Computed values

When tetragonal AlGa₂Sb₃ in I4̄m2 is calculated with GGA-PBEsol, the average electron effective mass is 0.03 m_e.
We ran PET-OMat-S (machine-learned potential) on cubic SrEu₃O₄ in Pm3̄m and found that its cell volume per atom is 16.7 Å³ per atom.
When Cu3In2AlO6 in C2/m (+3% uniaxial strain along [001]) is calculated with PET-MAD-S 1.6 (machine-learned potential), the total energy per atom referenced to zero strain is 3.428 meV atom⁻¹ and the σ (uniaxial, tension positive) is 3.067 GPa.
When monoclinic ordered Hf₀.₅Zr₀.₅O₂ in P2₁/m is calculated with PBE0, the computed energy gap is 6.87 eV.
When ZnSc2O4 in Fd-3m is calculated with MACE-MPA-0 (machine-learned potential), the compression modulus is 158 GPa.
When monoclinic Cu₂CdSnO₄ in C2/m (biaxially strained by -1% in the (001) plane) is calculated with GGA-PBEsol, the a-axis length is 11.65 Å, the lattice parameter b is 3.226 Å, the c-axis lattice parameter is 5.956 Å, the crystal density is 6.350 g/cc, the mean NN distance is 1.904 Å and the d_min(O–first shell) is 1.818 Å.
When trigonal BePb₂S₂Se in P3m1 is calculated with r²SCAN, the computed minimum direct energy gap is 1.498 eV.
We ran GGA-PBE on rhombohedral perovskite lanthanum aluminium oxide (under uniaxial strain of +1.5% in the [112̄0] direction) (remark: doubtful) and found that its mh* (harmonic average over directions) is 1.579 m_e.
When tetragonal Ca₂Cu₃O₄Cl₂ in I4/mmm is calculated with HSE, the magnetization M is 0.27 μ_B/atom.
We ran TPSS on tetragonal LuPb₂ in I4/mmm and found that its computed energy gap is 0.00 eV.
When tetragonal ordered Ba₂Zr₀.₅Ti₀.₅SnO₆ in I4/mmm (biaxially strained by -1% in the (100) plane) is calculated with PET-OMAD-S+D3(BJ) (machine-learned potential), the cell volume per atom is 13.3 Å³ per atom.
We ran GGA-PBEsol on orthorhombic LiBiTeO₆ in Imma (biaxially strained by +1% in the (001) plane) and found that its total energy per atom referenced to zero strain is 1.678 meV atom⁻¹ and its ⟨σ∥⟩ (tension positive) is 1.694 GPa.
We ran GGA-PBE on hexagonal ordered Pd₂Ge₀.₅Si₀.₅ in P6̄m2 (at a pressure of 6 GPa) and found that its cell volume per atom is 14.4 Å³ per atom.
When orthorhombic TiW in Cmmm (biaxially strained by +2% in the (001) plane) is calculated with PET-OMat-S (machine-learned potential), the total energy per atom referenced to zero strain is 8.487 meV atom⁻¹ and the ⟨σ∥⟩ (tension positive) is 4.280 GPa.
In experiments on ZrO2 (tetragonal, P42/nmc), the smallest direct gap is 5.87 eV (film, nanostructure, 5 nm layers in Al2O3 nanolaminate, Al2O3 absorption subtracted, optical transmission and reflection). When ZrO2 in P42/nmc is calculated with GW (G₀W₀@PBE), the computed minimum direct energy gap is 5.679 eV.
In the lab, BaZrO3 (Pm-3m) shows a formation enthalpy of -1780 kJ/mol (298 K, Barin's thermochemical tables). When cubic barium zirconium oxide is calculated with LAK, the ΔHf is -3.67 eV atom⁻¹.